Calculated properties

| Compound | Space group | Case | Functional | Result | experiment |
|---|---|---|---|---|---|
| BaSb2 | Pa-3 | - | PET-OMat-S (machine-learned potential) | softest optical mode frequency at q = 0 (negative if unstable) -27.70 cm⁻¹ | - |
| TiTe2 | - | sheet | DFT-PBEsol | softest optical mode frequency at q = 0 (negative if unstable) 92.43 cm⁻¹ | - |
| AuBrCuI | P3m1 | - | PET-MAD-S 1.6+D3(BJ) (machine-learned potential) | softest optical mode frequency at q = 0 (negative if unstable) -72.06 cm⁻¹ | - |
| C2SiTi | P-4m2 | - | MACE-MPA-0 (machine-learned potential) | softest optical mode frequency at q = 0 (negative if unstable) 186.5 cm⁻¹ | - |
| BiSbS3 | R3m | - | PBE+D3(BJ) | softest optical mode frequency at q = 0 (negative if unstable) 49.44 cm⁻¹ | - |
| β-trisilicon tetranitride | - | -0.75% isotropic strain within the (0001) plane | DFT-PBE | softest optical mode frequency at q = 0 (negative if unstable) 171.7 cm⁻¹; ε_∞ (isotropic average) 4.265 | unstrained Si3N4 (P63/m): electronic permittivity 4 |
| tetragonal lanthanum oxide fluoride | - | - | DFT-PBEsol | softest optical mode frequency at q = 0 (negative if unstable) 125.5 cm⁻¹; ε_∞ (isotropic average) 3.642; direction-averaged n(0) 1.909; extraordinary minus ordinary refractive index -0.114 | - |
| 2H-SiC | P63mc | -1% biaxial strain in the (11-20) plane | DFT-PBEsol | softest optical mode frequency at q = 0 (negative if unstable) 250.1 cm⁻¹ | - |
| HfS4Sn | P2_1/m | fixed HfTiS4 cell | DFT-PBEsol | softest optical mode frequency at q = 0 (negative if unstable) 38.24 cm⁻¹ | - |
| HgLiP | F-43m | - | DFT-PBE | softest optical mode frequency at q = 0 (negative if unstable) 141.0 cm⁻¹ | - |
| Al6CoPt5 | Cmmm | - | PET-OMat-S (machine-learned potential) | softest optical mode frequency at q = 0 (negative if unstable) -40.51 cm⁻¹ | - |
| ordered Nb0.5Ta0.5O2 | Cmmm | - | PET-OMat-S (machine-learned potential) | softest optical mode frequency at q = 0 (negative if unstable) 97.51 cm⁻¹ | - |
| cadmium difluoride | P4_2/mnm | - | DFT-PBE | softest optical mode frequency at q = 0 (negative if unstable) 45.15 cm⁻¹; ε_∞ (isotropic average) 2.576; direction-averaged n(0) 1.605; extraordinary minus ordinary refractive index 0.044 | CdF2 (Fm-3m): electronic permittivity 2.4, refractive index 1.562 (at 589 nm) |
| Ga2NiRu | P4/mmm | - | revPBE | softest optical mode frequency at q = 0 (negative if unstable) 116.0 cm⁻¹ | - |
| fluorite-type LuH2 | Fm-3m | +1.5% biaxial strain in the (110) plane | PET-OMAD-S (machine-learned potential) | softest optical mode frequency at q = 0 (negative if unstable) 1018 cm⁻¹ | - |
| GeMg2Se3 | P-3m1 | - | DFT-PBE | softest optical mode frequency at q = 0 (negative if unstable) 51.70 cm⁻¹ | - |
| NNa6P | P-6m2 | - | DFT-PBEsol | softest optical mode frequency at q = 0 (negative if unstable) -39.52 cm⁻¹ | - |
| alpha-germanium(II) selenide | Pnma | +2% isotropic strain within the (100) plane | DFT (LDA) | softest optical mode frequency at q = 0 (negative if unstable) 32.82 cm⁻¹ | - |
| NbO4Sb | P2_1/c | initially P21/c | DFT-PBEsol | softest optical mode frequency at q = 0 (negative if unstable) 51.41 cm⁻¹; ε_∞ (isotropic average) 6.168; direction-averaged n(0) 2.484 | NbO4Sb (stibiocolumbite, Pna21): refractive index 2.4588 (single crystal, at 589 nm, greatest principal value) |
| CNTaTi | P3m1 | - | PET-OMAD-S (machine-learned potential) | softest optical mode frequency at q = 0 (negative if unstable) 162.4 cm⁻¹ | - |
| AlCoCu | Pm | - | SevenNet-l3i5 (machine-learned potential) | softest optical mode frequency at q = 0 (negative if unstable) -100.2 cm⁻¹ | - |
| CaO6SrZr2 | Cmmm | - | rigid-ion Morse (force field) | softest optical mode frequency at q = 0 (negative if unstable) -45.45 cm⁻¹ | - |
| ScY | P-6m2 | +1.2% isotropic strain within the (0001) plane | PET-MAD-S 1.6 (machine-learned potential) | softest optical mode frequency at q = 0 (negative if unstable) 110.3 cm⁻¹ | - |
| TlGaS2 | - | sheet | DFT-PBEsol | softest optical mode frequency at q = 0 (negative if unstable) 47.67 cm⁻¹ | - |